According to MACE-MPA-0 (machine-learned potential), Zr5Ga [P4/mmm] has an elastic constant C44 of 49.98 GPa, a Poisson's ratio (Hill average) of 0.385, a longitudinal speed of sound in a polycrystal of 4.369 km/s, a transverse speed of sound in a polycrystal of 1.886 km/s and an elastic Debye temperature of 226.9 K.

At the DFT (r2SCAN) level, TiNbVBi [I4/mmm] shows a formation energy of 0.05 eV/atom.

At the hybrid DFT (HSE06) level, AlGa3P4 [P3m1] shows a lowest optical phonon at the zone centre (negative if imaginary) of 67.99 cm⁻¹.

At the DFT-PBEsol level, YSc2GaO [P4/mmm] shows a lowest optical phonon at the zone centre (negative if imaginary) of 96.75 cm⁻¹.

As measured, unstrained AgCl (Fm-3m) has a highest zone-centre phonon of 119 cm⁻¹ (25 K, far-infrared reflection). According to DFT (r2SCAN), rock-salt silver chloride (+1.6% uniaxial strain along [111]) (remark: without LO-TO splitting) has a highest zone-center phonon of 119 cm-1.

At the DD-RSH-CAM+SOC level, RbKCaPbO4 [P2/m] shows a calculated band gap of 3.62 eV.

According to MS0, Al4N3As [Pmm2] has a formation energy of -1.05 eV/atom.

According to r2SCAN-L, Ca2AgSn [Fm-3m] has a formation energy of -0.54 eV/atom.

According to vdW-DF3-opt2, CaMgIn4O8 [Pm] (remark: doubtful: it relaxed to a cell whose proportions differ from the given one's by over 8%) has a volume of 13.7 Å³/atom.

At the optPBE-vdW level, Zr2HfNbSe8 [C2/m] (+2% biaxial strain in the (100) plane) shows a volume of 26.2 Å³/atom.

According to rMS-RPBEl, Cs2SeF2Br3Cl [Fmm2] (remark: doubtful: the cell and its end members may not have kept one structure) has an energy of mixing from Cs2SeF2Cl4 and Cs2SeF2Br4 in the I4/mmm structure of 1.653 meV/atom.

At the DFT-PBEsol level, Pb4CdS3Se2 [I4mm] shows a formation energy of -0.53 eV/atom.

At the DFT-PBEsol level, LaRh2Li4 [I4/mmm] shows a lowest optical phonon at the zone centre (negative if imaginary) of -39.20 cm⁻¹.

According to DFT-PBEsol, CdZn2S3 [Cc] (at 4 GPa) (remark: without LO-TO splitting) has a highest zone-center phonon of 356 cm-1.

At the r2SCAN+D3(BJ)-ATM level, WRuCu2 [Ama2] shows a volume of 13.1 Å³/atom.

At the hybrid DFT (HSE06) level, ZrNbWPd [Immm] (+2% uniaxial strain along [010]) shows a volume of 17.3 Å³/atom.